Ba31CaTi7SiN32 (P1) by r2SCANh -> magnetization M 0.0 μB/atom
K2TeOF4(010) slab (Cmcm) by r2SCAN+rVV10 -> ionization potential (IP) 5.7 eV
TaReO6 (P21), (120) surface by r²SCAN -> specific surface energy 0.7 J/m2
PrWN3 (R3c) by r²SCAN -> formation energy per atom -1.1 eV atom⁻¹
BiNbO4 (P2/c) by r²SCAN -> volume 13 Å³/atom; vs measured: BiNbO4 (P-1): volume 13.55 Å³/atom (diffraction)
MgSc2SnO6(2-1-16) slab (R-3) by r²SCAN -> specific surface energy 1.1 J/m2
SrHgCd2GeS6 (Cc) by HSE -> formation energy per atom -0.9 eV atom⁻¹
CaPo (P63/mmc), hydrogen interstitial defect (H_i) by the study of a defect (r2SCAN, against HSE06's band edges, with one trapped carrier's self-interaction removed) -> ΔH_f of the defect at E_F = E_VBM + E_g/2 in its most favorable growth limit 1.90 eV
Li4SrSb2 (R-3m) by HSE06+D3 -> formation energy per atom -0.9 eV atom⁻¹
Ca2LaCd2Ge2O8(AsO4) (Ibca) by HSE -> computed energy gap 3.9 eV
Pt6AlSi2(21-31) slab (P-62m) by r²SCAN -> specific surface energy 1.5 J/m2
LaPdGe (P63/mmc) by r²SCAN -> density 7.60 g/cm3, E_compound − E_competing phases 25 meV atom⁻¹, atomisation energy per atom 4.96 eV atom⁻¹, electronic DOS g(E_F) 0.99 per eV per atom
LiAsTeO6 (R3) by r²SCAN -> computed energy gap 2.0 eV
Mg2Ta2Ru3 (I4/mmm) by r²SCAN -> volume 16 Å³/atom
KNbO2 (P-6m2) by G₀W₀@r2SCAN -> computed direct–fundamental quasiparticle gap difference (G₀W₀, electron–hole interaction neglected) 0.40 eV
PbO2 (Pnma) by r²SCAN -> compression modulus 52 GPa; vs measured: PbO2 (III): bulk modulus 223 GPa